Computed values

SCAN+rVV10 run on AuAg2S2 in I4/mmm, #139 (remark: doubtful: it includes the strain energy of another functional's geometry) finished: formation energy = -0.11 eV per atom
HSE06 run on Li3Hg2In3SeS7 in P1, #1 finished: formation energy = -0.86 eV per atom
HSE06 run on Pt2Pd3Cu in P4/mmm (remark: doubtful: it includes the strain energy of another functional's geometry) finished: formation energy = -0.09 eV per atom
r²SCAN+rVV10 run on MoReSn2S8 in P-6m2, #187 finished: formation energy = -0.43 eV per atom
r²SCAN-L run on Pt5In in Cmmm (remark: doubtful: it includes the strain energy of another functional's geometry) finished: formation energy = -0.26 eV per atom
PBEsol run on Ti3Nb2Al2 in R-3m finished: formation energy = -0.23 eV per atom
PET-OMAD-S (machine-learned potential) run on AgAl in P63/m finished: formation energy = 0.00 eV per atom
rSCAN run on Cd4STe3 in Pmn2_1, #31 (remark: doubtful: it includes the strain energy of another functional's geometry) finished: formation energy = -0.60 eV per atom
PBEsol run on MgY2ZnCd3 in Cm, #8 finished: formation energy = -0.30 eV per atom
LDA run on Ni2AsSe2 in P63/mmc (remark: doubtful: it includes the strain energy of another functional's geometry) finished: formation energy = -0.27 eV per atom
SCAN+rVV10 run on ScSbTe in I4/mmm (remark: doubtful: it includes the strain energy of another functional's geometry) finished: formation energy = -0.94 eV per atom
SevenNet-l3i5 (machine-learned potential) run on Cr5Fe3 in Cmmm finished: formation energy = -0.04 eV per atom
rSCAN run on BaPbO2 in Pmc2_1, #26 (remark: doubtful: it includes the strain energy of another functional's geometry) finished: formation energy = -2.01 eV per atom
r2SCAN run on monoclinic copper germanium sulfide in Cc, #9 finished: formation energy = -0.42 eV per atom; vs measured: formation enthalpy -213.7 kJ/mol (298 K, EMF with Cu4RbCl3I2 solid electrolyte)
r2SCAN run on D019 WIr3 in P6_3/mmc, #194 finished: formation energy = -0.36 eV per atom
r²SCAN+D4 run on Ba2Ag2S2Se in C2/m, #12 finished: formation energy = -1.43 eV per atom